{"formula": "rutile NiF2", "sg": "No. 136", "xc": "CHGNet 0.3.0 (machine-learned potential)", "remark": "without LO-TO splitting", "highest optical phonon frequency at Γ [cm-1]": 402}
{"formula": "half-Heusler HfPdSn", "sg": "No. 216", "xc": "PET-OMat-S (machine-learned potential)", "atomic volume [Å^3/atom]": 21.4, "experiment": "volume 20.83 Å³/atom (diffraction)"}
{"formula": "rhombohedral ordered SnSe0.25Te0.75", "sg": "No. 166", "xc": "PBE", "ρ [g/cm3]": 6.162, "mean nearest-neighbor separation [angstrom]": 3.143, "unit cell dimension a [angstrom]": 4.471, "lattice parameter c [angstrom]": 43.73, "mean distance between the tin site and the 6 closest atoms [angstrom]": 3.161}
{"formula": "cubic Ba2HfZrO6", "sg": "No. 225", "xc": "AM05", "atomic volume [Å^3/atom]": 14.6}
{"formula": "Hf4SeS3Te4", "case": "atomically thin sheet, under an in-plane biaxial strain of +2%", "xc": "r²SCAN", "remark": "doubtful", "VBM depth below vacuum [eV]": 4.79}
{"formula": "β-Si3N4", "case": "+2% [1-100] uniaxial strain, lateral dimensions fixed", "xc": "PET-OMat-S (machine-learned potential)", "E_strained − E_unstrained [meV/atom]": 5.112, "σ_uniaxial (tensile > 0) [GPa]": 7.748}
{"formula": "orthorhombic ordered GaP0.75Sb0.25", "sg": "No. 38", "xc": "PBE", "compression modulus [GPa]": 64}
{"formula": "orthorhombic TaSiCSn", "sg": "No. 25", "case": "20 GPa", "xc": "PBE", "unit cell dimension a [angstrom]": 2.875, "b-axis length [angstrom]": 2.890, "lattice parameter c [angstrom]": 7.223, "ρ [g/cm3]": 9.400, "mean nearest-neighbor separation [angstrom]": 2.085, "minimum distance from Ta to its nearest neighbors [angstrom]": 2.604}
{"formula": "orthorhombic ordered Sn0.375Ge0.625", "sg": "No. 25", "xc": "PET-OMat-S (machine-learned potential)", "ΔE_f [eV per atom]": 0.05}
{"formula": "orthorhombic BaSrTi2O6", "sg": "No. 25", "case": "+2.25% [100] uniaxial strain", "xc": "PBE", "electron band mass [m_0]": 0.61}
{"formula": "tetragonal RuFe2Pt", "sg": "No. 123", "case": "+0.8% [110] uniaxial strain", "xc": "PET-OMat-S (machine-learned potential)", "atomic volume [Å^3/atom]": 13.2}
{"formula": "face-centered cubic Ag", "xc": "WC", "DOS within ~0.2 eV of E_F [states/eV per atom]": 0.276, "average band velocity magnitude at E_F [10⁵ m/s]": 13.87}
{"formula": "tetragonal Fe5Co2MnNi2", "sg": "No. 123", "case": "6 GPa", "xc": "PBE", "atomic volume [Å^3/atom]": 11.1}
{"formula": "orthorhombic HfSn3O8", "sg": "No. 47", "case": "+4.5% biaxial (010) strain at constant perpendicular cell length", "xc": "GLLB-SC", "theoretical minimum direct band gap [eV]": 2.741}
{"formula": "orthorhombic CsTlBrF2", "sg": "No. 44", "xc": "PBE", "lowest zone-centre optic mode frequency (negative when imaginary) [cm-1]": -30.46}
{"formula": "tetragonal TlAlSb2", "sg": "No. 115", "xc": "SevenNet-l3i5 (machine-learned potential)", "ΔE_f [eV per atom]": -0.03}